Calculated properties

CGa4N2O (I-42m); mBEEF; volume 11.8 Å³/atom
Cd2SnGeP4 (I-4), +2.4% biaxial strain in the (100) plane; r2SCAN; volume 24.5 Å³/atom
Lu2InSn3O6 (C2/m), -3% biaxial strain in the (010) plane; SevenNet-l3i5 (machine-learned potential); volume 15.5 Å³/atom
Cd3HgTe6Zn2 (P3m1), at 1 gigapascals; vdW-DF-C09; volume 32.0 Å³/atom
rock-salt PbSe (Fm-3m), at 4 gigapascals; GFN1-xTB (tight binding); volume 25.0 Å³/atom [measured: PbSe (Fm-3m) at ambient pressure: volume = 28.71 Å³/atom (diffraction)]
AsLaS2 (Cm); PET-MAD-S 1.6+D3(BJ) (machine-learned potential); volume 30.0 Å³/atom
Pt3Rb2Se4 (Fmmm); vdW-DF3-opt2; volume 26.7 Å³/atom
AsCdLi (P63mc); PBEsol+D3(BJ); volume 19.0 Å³/atom
Au2Pd (C2/m); vdW-DF3-opt1; volume 16.4 Å³/atom
NbRu6Si4W (I4/mmm), +0.5% axial strain in the [001] direction; HSE06; volume 13.1 Å³/atom
cubic InP (F-43m); r²SCAN+D3(BJ)-ATM; volume 25.5 Å³/atom [measured: volume = 25.03 Å³/atom (diffraction)]
AgO2S2VZn (C2); r2SCAN; volume 18.9 Å³/atom